{"formula": "Ca2ScNbO6", "sg": "#123", "xc": "SevenNet-l3i5 (machine-learned potential)", "volume per atom [Å³ per atom]": 13.3}
{"formula": "Pb5SnS4Se2", "sg": "#1", "case": "ε_biax = +1% in the (001) plane", "xc": "DFT-PBEsol", "volume per atom [Å³ per atom]": 26.7}
{"formula": "SrZn2Sb2", "sg": "P-3m1", "measured": "volume 27.06 Å³/atom (diffraction)", "xc": "PET-MAD-S 1.6 (machine-learned potential)", "volume per atom [Å³ per atom]": 27.2}
{"formula": "NbTa2C3", "sg": "#189", "case": "10 GPa", "xc": "PET-OMat-S (machine-learned potential)", "volume per atom [Å³ per atom]": 11.3}
{"formula": "Hf2TiN3", "sg": "#71", "case": "ε_biax = -1.6% in the (001) plane", "xc": "DFT-PBE", "volume per atom [Å³ per atom]": 10.9}
{"formula": "Zn6SeS2Te3", "sg": "P31m", "case": "-0.8% biaxial strain in the (0001) plane", "xc": "Stillinger-Weber (force field)", "volume per atom [Å³ per atom]": 24.5}
{"formula": "WMoO6", "sg": "Cmm2", "case": "+1.5% uniaxial strain along [001]", "xc": "PET-OMAD-S (machine-learned potential)", "volume per atom [Å³ per atom]": 14.0}
{"formula": "Sn2GeSiO8", "sg": "#82", "xc": "PET-OMat-S (machine-learned potential)", "volume per atom [Å³ per atom]": 10.5}
{"formula": "Pt4GeSi", "sg": "#12", "case": "6 GPa", "xc": "DFT-PBEsol", "volume per atom [Å³ per atom]": 15.4}
{"formula": "BaSrTi2O6", "sg": "#123", "case": "ε_biax = -0.75% in the (100) plane", "xc": "rigid-ion Morse (force field)", "volume per atom [Å³ per atom]": 12.4}
{"formula": "Mg4SiGe", "sg": "#123", "xc": "revPBE", "volume per atom [Å³ per atom]": 22.2}
{"formula": "GaAlB2N4", "sg": "Pmm2", "xc": "DFT (LDA)", "volume per atom [Å³ per atom]": 10.3}
{"formula": "TiGeO4", "sg": "#65", "case": "2.5 GPa", "xc": "rigid-ion Morse (force field)", "volume per atom [Å³ per atom]": 9.8}
{"formula": "lonsdaleite Si", "case": "ε_biax = +1.2% in the (0001) plane", "measured": "unstrained Si (Fd-3m): volume 20.02 Å³/atom (300 K, diffraction)", "xc": "SCC-DFTB (tight binding)", "volume per atom [Å³ per atom]": 20.8}
{"formula": "Ti2SiGe", "sg": "#47", "case": "5 GPa", "xc": "DFT (LDA)", "volume per atom [Å³ per atom]": 13.9}
{"formula": "CoAuGa3", "sg": "#156", "xc": "MACE-MPA-0 (machine-learned potential)", "volume per atom [Å³ per atom]": 15.9}